Benchmark for C7H5N (C2/c)

Volume: expt.: 10.70 Å³/atom (193 K, diffraction) | calculated: r2SCAN+rVV10 9.92 Å³/atom